* La4Mn2Fe2O11 (P1): r²SCAN largest atomic moment 3.55 μB, magnetisation 0.00 T, size of the spin polarisation at Fermi level 0.0 %, lead of parallel spins over the best other order -53 meV per magnetic atom
* BiSbTe2Se (R3m, no. 160): r²SCAN+D4 volume 32 Å³ per atom
* Cu2Eu2SiAs (Pc, no. 7): r²SCAN bulk modulus 72 GPa
* high-pressure hexagonal Li2CO3: r²SCAN bulk modulus 83 GPa; vs measured: Li2CO3 (C2/c): bulk modulus = 31.5 GPa (powder, high-pressure neutron diffraction)
* Tl5Se2Br (I4/mcm): HSE06 calculated least direct gap 0.52 eV
* ThSrBaO4 (Cmc21, no. 36): r²SCAN formation energy -3.4 eV per atom
* TiZnF6 (R-3, no. 148): r²SCAN calculated least direct gap 4.65 eV
* MoCrCl6 (P-31m, no. 162): r²SCAN+U calculated least direct gap 3.03 eV
* Rb3Au3As2 (R-3m): r²SCAN+rVV10 magnetic moment 0.0 μB per atom
* GaDy (Cmcm, no. 63): PBE density 8.03 g/cm³, energy above competing phases -39 meV/atom, states at Fermi level 0.92 per eV per atom
* OsO2 (C2/m, no. 12): r²SCAN largest atomic moment 0.80 μB, magnetisation 0.00 T, size of the spin polarisation at Fermi level 0.0 %, lead of parallel spins over the best other order -124 meV per magnetic atom
* GeSiF8 (P-43m, no. 215): r²SCAN+D4 magnetic moment 0.0 μB per atom
* USeS (Pnma, no. 62): r²SCAN volume 22 Å³ per atom
* InCuNiTi (F-43m, no. 216): r²SCAN magnetic moment 0.0 μB per atom
* MnMg2H7 (Cmcm, no. 63): HSE06 calculated least direct gap 3.86 eV
* Cr2Sr3O8 (R-3m, no. 166): PBE largest atomic moment 0.72 μB, magnetisation 0.13 T, size of the spin polarisation at Fermi level 100 %, lead of parallel spins over the best other order 10 meV per magnetic atom; vs measured: Cr2Sr3O8 (monoclinic, orbitally ordered, C2/c): saturation moment per atom = 0.1515 μB (single crystal, in a saturating field, 1.5 K, pulsed high-field magnetisation)